We ran PET-OMAD-S (machine-learned potential) on ordered In0.5Ga0.5P (space group P3m1) and found that its formation energy from the elements is -0.27 eV per atom.
When yttrium scandium indium nitride (YSc4InN6) (space group Pmmm) is calculated with GGA-PBEsol, the formation energy from the elements is -1.61 eV per atom.
When ordered W0.25Mo0.75S0.25Se1.75 (space group P3m1) is calculated with r2SCAN+D3(BJ), the formation energy from the elements is -0.75 eV per atom.
We ran r²SCAN on Ga3B2P5 (space group Imm2) (cell parameters taken from Ga3B2As5) and found that its calculated energy band gap is 1.19 eV.
We ran GGA-PBEsol on B2 VRu (space group Pm-3m) (+3% biaxial strain in the (110) plane) and found that its electronic density of states near the Fermi level (within about 0.2 eV) is 1.759 states/eV per atom, its average Fermi velocity is 2.812 10⁵ m/s, its energy difference ΔE with respect to the unstrained lattice is 27.48 meV/atom and its average in-plane stress (tensile positive) is 10.26 GPa.
When ordered YCoSi0.5Ge0.5 (space group Imma) is calculated with GGA-PBEsol, the incompressibility is 104 GPa.
We ran LDA+U on strontium indium oxide (Sr3InO) (space group Pm-3m) (remark: without LO-TO splitting) and found that its top zone-centre optical mode is 238 cm-1.
We ran GGA-PBEsol on SrAsPN4 (space group Cc) and found that its incompressibility is 99 GPa.
When Cd2Sn2As2BiSb (space group C2) (at 0.5 GPa) is calculated with HISS, the V/N is 31.2 Å^3/atom.
We ran GGA-PBEsol on Zn6S2TeSe3 (space group P1) (+0.75% [001] uniaxial strain) (remark: without LO-TO splitting) and found that its top zone-centre optical mode is 309 cm-1.
We ran GGA-PBEsol on titanium oxide (TiO) (space group P-62m) (+4.5% (0001) biaxial strain) (remark: without LO-TO splitting) and found that its top zone-centre optical mode is 521 cm-1.
When V2MoRu intermetallic (space group P4/mmm) is calculated with GGA-PBEsol, the elastic-constant Debye temperature TD is 503.3 K.
We ran GFN1-xTB (tight binding) on ordered In0.25Ga0.625Al0.125As (space group P3m1) (remark: without LO-TO splitting) and found that its top zone-centre optical mode is 327 cm-1.
When BaSnHgO2Cl2 (space group Cm) is calculated with GGA-PBEsol, the incompressibility is 33 GPa.
We ran SevenNet-0 (machine-learned potential) on InAg3 (space group Pmmm) and found that its V/N is 19.3 Å^3/atom. In experiments on InAg3 (Pm-3m), the volume is 17.79 Å³/atom (diffraction).
We ran DFT-LDA on K2RhO2F (space group P-3m1) (remark: doubtful: it includes the strain energy of another functional's geometry) and found that its formation energy from the elements is -1.83 eV per atom.
We ran HSE06+D3(BJ) on TiMoS2Te2 (space group P3m1) and found that its formation energy from the elements is -0.85 eV per atom.
We ran mBEEF on potassium lanthanum hafnium oxide (KLaHf2O6) (space group P4/mmm) (remark: doubtful) and found that its hole effective mass (harmonic mean over directions) is 1.631 m₀.
We ran HSE on Ga5BP6 (space group Pmm2) and found that its calculated energy band gap is 1.74 eV.
We ran r²SCAN on ordered GeS0.375Se0.5Te0.125 (space group R3m) and found that its V/N is 23.4 Å^3/atom.
When Ga4AlNAs4 (space group R3m) is calculated with HSE, the V/N is 20.5 Å^3/atom.
We ran GAM on Na2SiN2 (space group C2/m) (remark: doubtful) and found that its hole effective mass (harmonic mean over directions) is 2.311 m₀.
When BeTe (space group R-3m) is calculated with r2SCAN+D3(BJ), the V/N is 23.4 Å^3/atom.
When gamma-Ge3N4 (space group Fd-3m) (under 2.5 GPa) is calculated with GGA-PBEsol (remark: without LO-TO splitting), the top zone-centre optical mode is 840 cm-1. In experiments on Ge3N4 (Fd-3m) at ambient pressure, the highest zone-centre phonon is 854 cm⁻¹ (polycrystal, Raman).